Simulation summary

1. monoclinic Sr$_3$Y$_8$AgF$_{32}$ (Cm, no. 8): r2SCAN0 mass per unit volume 4.91 g/cm³, E$_{compound}$ − E$_{competing}$ phases 51 meV per atom
2. trigonal Mg$_2$CdAs$_2$ (P-3m1, no. 164): DFT-HSE06 computed band gap 0.81 eV
3. monoclinic Zn$_{16}$SbP$_7$N$_{24}$ (Pm, no. 6): r2SCANh formation energy -0.49 eV per atom
4. hexagonal KAc$_2$Te$_3$ (P6$_3$/mmc, no. 194): r2SCAN+rVV10 atomic volume 39.5 Å^3/atom
5. rhombohedral AgAuScInO₄ (R3m), (112̄0) face: r2SCAN+rVV10 surface energy 1.28 J/m2
6. trigonal CoNiSn$_3$ (P-3m1, no. 164): DFT-r2SCAN formation energy -0.01 eV per atom
7. trigonal Co(IO$_3$)$_2$ (P3, no. 143): r2SCAN+U bulk modulus B$_0$ 37 GPa; vs observed: Co(IO3)2 (P21): bulk modulus = 29.8 GPa (powder, high-pressure X-ray diffraction)
8. VO2 (Pbca): DFT-HSE06 computed band gap 2.15 eV; vs observed: VO2 (monoclinic M): band gap = 0.7 eV (approximate, insulating low-temperature phase)
9. tetragonal Ba$_2$Sc$_8$Ir$_5$Cu$_3$ (I4/mmm, no. 139): DFT-r2SCAN shear modulus G 23 GPa, E-modulus 55 GPa
10. Li3In3Ga2Nb4O8 (P3), (0001) surface: DFT-r2SCAN (remark: on the In side of (0001), next to In) activation barrier E$_a$ for dissociative adsorption of H$_2$(g) calculated with the r2SCAN functional 1.6 eV, r2SCAN energy of H$_2$ fragments coadsorbed on neighboring sites 1.34 eV, transition-state energy E$_{TS}$ for dissociative adsorption of H$_2$ (r²SCAN) 1.60 eV
11. monoclinic ZnTiGeO$_5$ (Cc, no. 9), (001) slab: DFT-r2SCAN surface energy 1.19 J/m2
12. trigonal InHf$_2$GeTe$_2$ (P-3m1, no. 164): r2SCAN+rVV10 formation energy -0.68 eV per atom
13. tetragonal Os$_2$Al$_3$ (I4/mmm, no. 139), (001) slab: DFT-r2SCAN electron work function 3.22 eV
14. tetragonal NaHf$_8$BeTe$_4$ (I-4, no. 82): r2SCAN+rVV10 atomic volume 25.3 Å^3/atom
15. triclinic Li$_2$V$_7$Si$_4$S$_{16}$ (P1, no. 1): r2SCAN+rVV10 shear modulus G 36 GPa, E-modulus 92 GPa
16. tetragonal GeS$_2$ (I-4, no. 82): r2SCAN+rVV10 net magnetization 0.00 μB/atom